chalcopyrite copper gallium disulfide, under uniaxial strain of -3% in the [110] direction by HISS+SOC -> V/N 18 Å³/atom [measured: unstrained CuGaS2 (I-42d): volume = 18.72 Å³/atom (diffraction)]
CdSnSe [P3m1] by DFT (PBEsol) -> V/N 25 Å³/atom
tetragonal BeCdSi2Bi4 [I-4] by SG4 -> V/N 30 Å³/atom
monoclinic cobalt(III) bromide (CoBr3) [C2/m] by rVV10 -> V/N 25 Å³/atom
cubic Cs2PdH6 [Fm-3m], at 3 gigapascals by r2SCAN meta-GGA -> V/N 17 Å³/atom
orthorhombic ZrSi2CGe2 [Imm2] by PET-OMat-S (machine-learned potential) -> V/N 19 Å³/atom
tetragonal FePt2Cd [P4/mmm] by optB88-vdW -> V/N 16 Å³/atom
wurtzite GaN [P63mc] by GFN1-xTB (tight binding) -> V/N 13 Å³/atom [measured: volume = 11.52 Å³/atom (diffraction)]
orthorhombic PbCd4Se5 [Imm2] by PBEsol+D3(BJ) -> V/N 30 Å³/atom
orthorhombic TiRh5 [Cmmm], under uniaxial strain of -2% in the [001] direction by HSE06 hybrid DFT -> V/N 14 Å³/atom
orthorhombic magnesium zirconate (MgZrO3) [Imma] by r2SCAN+rVV10 -> V/N 12 Å³/atom
cubic CoGaSn [F-43m] by rSCAN -> V/N 17 Å³/atom
hexagonal MgZnO2 [P-6m2], at 1.5 gigapascals by PET-OMat-S (machine-learned potential) -> V/N 11 Å³/atom
InAlGa2P4 [Pmm2] by B1WC -> V/N 21 Å³/atom
rock-salt NaBr [Fm-3m], -2% uniaxial strain along [110] by PET-OMAD-S+D3(BJ) (machine-learned potential) -> V/N 24 Å³/atom [measured: unstrained NaBr (Fm-3m): volume = 26.64 Å³/atom (diffraction)]
tetragonal Ni3Sn [I4/mmm] by AM05 -> V/N 12 Å³/atom [measured: Ni3Sn (Fm-3m): volume = 13.37 Å³/atom (diffraction)]
trigonal RbCdYCl6 [P312] by r2SCAN-L -> V/N 32 Å³/atom
MgCdI2 [P63/mmc] by r2SCAN meta-GGA (remark: doubtful: two programs disagree under PBEsol) -> V/N 43 Å³/atom
rhombohedral Ga2B2P3Sb [R3m] by PET-OMAD-S (machine-learned potential) -> V/N 17 Å³/atom
tetragonal W2Al [I4/mcm] by DFT-LDA -> V/N 15 Å³/atom
trigonal TlInS [P3m1] by PET-MAD-S 1.6 (machine-learned potential) -> V/N 28 Å³/atom
tetragonal InAlSb2 [P-4m2], at 2 gigapascals by SevenNet-l3i5 (machine-learned potential) -> V/N 32 Å³/atom
cubic Li3Ga [Fm-3m] by HSEsol -> V/N 16 Å³/atom
PdPt3Al8 [Pm-3m] by DFT (PBEsol) -> V/N 17 Å³/atom
orthorhombic RuGe [Pnma] by rev-vdW-DF2 -> V/N 15 Å³/atom
tetragonal KAcSn2Se4 [I4/mmm] by HSE06 hybrid DFT -> V/N 30 Å³/atom
RbHI2 [I4/mcm] by r2SCAN meta-GGA -> V/N 38 Å³/atom
monoclinic LiGaSTe [Cc] by r2SCAN meta-GGA -> V/N 25 Å³/atom
triclinic Al2Ga2PAs2Sb [P1] by SevenNet-0+D3(BJ) (machine-learned potential) -> V/N 23 Å³/atom
alpha-ThSi2-type lanthanum digermanide [I41/amd], under uniaxial strain of +0.5% in the [001] direction by PET-MAD-S 1.6 (machine-learned potential) -> V/N 24 Å³/atom
tetragonal CdY2Ag [P4/mmm] by r2SCAN+SOC -> V/N 25 Å³/atom
rhombohedral VW4 [R-3m] by DFT (PBEsol) -> V/N 15 Å³/atom